We ran r2SCAN on monoclinic FeLi₅O₈Si₂ (space group C2, No. 5) and found that its largest local magnetic moment (spin contribution) is 4.050 μ_B.

We ran PW91 on cubic AgLi (space group Pm-3m, No. 221) (at the lattice parameters of LiIn) (remark: doubtful) and found that its ⟨v_F⟩ is 9.130 10⁵ m/s.

We ran PET-OMat-S (machine-learned potential) on L10 AuCu (space group P4/mmm, No. 123) (under an applied pressure of 1.5 GPa) and found that its volume per atom is 14.7 A^3/atom. Measurements on AuCu (P4/mmm) at ambient pressure find a volume of 14.39 Å³/atom (diffraction).

When trigonal ClNa₂O₈P (space group P3, No. 143) is calculated with LDA (remark: doubtful: it includes the strain energy of another functional's geometry), the formation energy is -1.17 eV/atom.

We ran LDA on tetragonal FeMnNi₆ (space group P4/mmm, No. 123) (remark: doubtful) and found that its density of states N(E) averaged over approximately E_F ± 0.2 eV is 0.917 states/eV per atom.

When orthorhombic B₂CGeMg (space group Pmn2₁, No. 31) is calculated with PBEsol, the formation energy is 0.35 eV/atom.

We ran PBEsol on a free-standing 2D crystal of BiGeSbTe₄ and found that its CBM effective mass is 0.09 m_e.

When hexagonal La₂O₃ (lanthanum oxide) (space group P6/mmm, No. 191) is calculated with GW (G0W0@PBE), the calculated lowest direct band-gap energy E_dir is 2.984 eV. When La2O3 (C-form, Ia-3) is measured, the optical gap is 5.6 eV (film, onset of strong absorption, UV absorption edge).

We ran PBE on monoclinic AlCdGaS₄ (space group P2, No. 3) (+2% uniaxial deformation along [100]) and found that its energy relative to the unstrained structure is 0.934 meV/atom and its longitudinal stress in uniaxial tension (+) or compression (−) is 0.749 GPa.

We ran LDA on monoclinic Ge₃Ta₄ (space group C2/m, No. 12) and found that its calculated energy gap is 0.00 eV.

We ran PBE on cubic ordered PbHf₀.₅Zr₀.₅O₃ (space group Fm-3m, No. 225) and found that its CBM effective mass is 0.28 m_e.

We ran LDA on hexagonal SeSnTe (space group P-6m2, No. 187) (at the lattice parameters of MoSeTe) and found that its density of states N(E) averaged over approximately E_F ± 0.2 eV is 0.648 states/eV per atom.

We ran MACE-MPA-0 (machine-learned potential) on cubic tin telluride (-1% (001) biaxial strain) (remark: without LO-TO splitting) and found that its ω_max(Γ) is 36 cm⁻¹. Measurements on unstrained SnTe (rock salt, Fm-3m) find a zone-centre TO phonon of 3.2 meV (4 K).

When orthorhombic Cr₂I₂OTe (space group Pmm2, No. 25) is calculated with rev-vdW-DF2, the total magnetic moment per atom is 1.01 μB/atom.

When orthorhombic ordered Ba₀.₅Sr₀.₅ZrO₃ (space group Amm2, No. 38) is calculated with rigid-ion Morse (force field) (remark: doubtful), the bulk elastic modulus is 181 GPa.

We ran r2SCAN on orthorhombic CN₄SiTa₄W₄ (space group C222, No. 21) (at the lattice parameters of Ta₄Nb₄SiCN₄) and found that its density of states N(E) averaged over approximately E_F ± 0.4 eV is 0.439 states/eV per atom.